formula & symmetry & case & measured & method & remark & result \\
\hline
AuAgIn$_2$ & #156 & - & - & BLYP & doubtful & avg. Fermi velocity v$_F$ 8.150 10⁵ m/s \\
B20 PtAl & P213 & +0.5% uniaxial strain along [110] & unstrained PtAl (P213): band gap 0 eV (a metal, no gap) & r2SCAN meta-GGA & - & computed energy band gap 0.0 eV \\
In$_7$P$_3$As$_3$Sb & #44 & +3.38% shear strain between [100] and [001] & - & HSE06 hybrid DFT & - & computed energy band gap 0.5 eV \\
Ce2AgAuSi2 & P3m1 & -4.5% uniaxial strain along [1-100], other dimensions held & - & DFT (PBEsol) & doubtful & strain-induced change in total energy 27.89 meV/atom \\
Rb$_2$FeSe$_2$ & #72 & - & - & r2SCAN+rVV10 & - & magnetization M 0.8 μ_B/atom \\
CsMg$_4$PAs$_2$ & #123 & - & - & HSE06 hybrid DFT & - & computed lowest direct bandgap 2.015 eV; harmonic average of the effective mass of holes over crystal directions 0.945 m0 \\
AsSO & #139 & - & - & DFT (PBEsol) & - & ΔH$_f$ -0.5 eV/atom \\
Hf$_3$ZrS$_5$Te$_3$ & #156 & +2.4% biaxial strain in the (0001) plane & - & sX-LDA & doubtful: the gap is so narrow that the bands may be crossed or inverted & computed lowest direct bandgap 0.468 eV \\
BaZnPb$_2$ & #139 & +1.5% uniaxial strain along [110], other dimensions held & - & r2SCAN meta-GGA & - & mean NN distance 3.317 Å; minimum distance from Ba to its nearest neighbors 3.291 Å; longest Ba bond length in the first coordination shell 3.824 Å \\
Gd$_2$Si$_2$O$_7$ & #12 & - & - & DFT (PBEsol) & doubtful & harmonic average of the effective mass of holes over crystal directions 1.267 m0 \\
BiSF & #186 & on the lattice of BiSeF & - & DD-RSH-CAM & - & computed lowest direct bandgap 2.951 eV \\
ScRhGaAl$_4$ & #123 & - & - & HSE06 hybrid DFT & - & ΔH$_f$ -0.8 eV/atom \\
Pt$_2$CuAl$_4$ & #139 & - & - & EAM (force field) & - & G$_{Hill}$ 39.89 GPa; Young's modulus (Voigt–Reuss–Hill average) 106.5 GPa; second-order elastic constant C$_{11}$ 190.6 GPa; second-order elastic constant C$_{12}$ 77.99 GPa; second-order elastic constant C$_{13}$ 89.83 GPa; second-order elastic constant C$_{33}$ 108.5 GPa \\
MgLi$_2$SiS$_4$ & #39 & - & - & PET-MAD-S 1.6 (machine-learned potential) & - & ΔH$_f$ -1.2 eV/atom \\
LiLu$_2$FeO$_6$ & #148 & spins parallel & - & PBEsol+U & - & magnetization M 0.3 μ_B/atom \\
Rb2CaSnTe4 & I-42m & - & - & DFT (PBEsol) & doubtful & harmonic average of the effective mass of holes over crystal directions 0.858 m0 \\
HfSe$_3$ & #11 & +1% uniaxial strain along [100] & - & HSE06+D3 & - & mean atomic volume 24 Å^3/atom \\
GaAlBP$_3$ & #8 & - & - & MS0 & - & harmonic average of the effective mass of holes over crystal directions 0.319 m0 \\
Cr3C2 & Cmcm & - & - & DFT (PBEsol) & - & electronic density of states near the Fermi level (within about 0.2 eV) 0.703 states/eV per atom \\
C$_{10}$H$_8$Br$_2$F$_2$N$_2$Pd & #2 & - & - & rVV10 & - & crystallographic density D$_x$ 2.554 g cm⁻³; mean NN distance 1.310 Å; unit-cell parameter a 4.557 Å; b lattice parameter 7.672 Å; c-axis lattice parameter 9.031 Å; mean first-shell distance at the F site 2.003 Å \\
CaMgTi2O6 & Pmn21 & - & - & r2SCAN meta-GGA & - & ΔH$_f$ -3.3 eV/atom \\
Pb6CdSTe6 & R3m & - & - & r2SCAN meta-GGA & - & m$_e$* 0.18 m0 \\
Re3Pt12Cu & P4/mmm & +1.5% shear strain between [001] and [100] & - & HSE06 hybrid DFT & - & computed energy band gap 0.0 eV \\
CaAgBr$_4$ & #140 & - & - & r2SCAN meta-GGA & - & ΔH$_f$ -1.4 eV/atom \\
ilmenite-type CuVO$_3$ & #148 & +3% uniaxial strain along [0001] & - & HSE06 hybrid DFT & - & computed lowest direct bandgap 1.525 eV \\
Ta$_2$V$_3$W & #166 & +1% biaxial strain in the (11-20) plane & - & HSE06 hybrid DFT & - & mean atomic volume 16 Å^3/atom \\
Cs$_2$LiVI$_6$ & #164 & +3% uniaxial strain along [0001] & - & DFT (PBEsol) & - & mean atomic volume 38 Å^3/atom \\
double perovskite barium manganese tungstate & No. 225 & - & - & SevenNet-l3i5 (machine-learned potential) & not the ground state & v$_L$ (polycrystal) 5.334 km/s; polycrystalline transverse sound velocity 2.853 km/s; elastic Debye temperature θ$_D$ 388.9 K \\
In2Ga2BAs5 & Cm & -1% uniaxial strain along [100] & - & r2SCAN meta-GGA & - & mean atomic volume 23 Å^3/atom \\
Fe$_2$Co$_5$Ni & #139 & -3% uniaxial strain along [001] & - & BEEF-vdW & - & strain-induced change in total energy 3.675 meV/atom; σ (uniaxial, tension positive) -3.148 GPa \\
AlB2-type HfB$_2$ & - & +1% uniaxial strain along [0001] & unstrained HfB2 (P6/mmm): volume 9.90 Å³/atom (diffraction) & AM05 & - & mean atomic volume 10 Å^3/atom \\
Ir$_4$NiCu & #156 & on the lattice of Co4NiCu & - & DFT-LDA & - & computed energy band gap 0.0 eV \\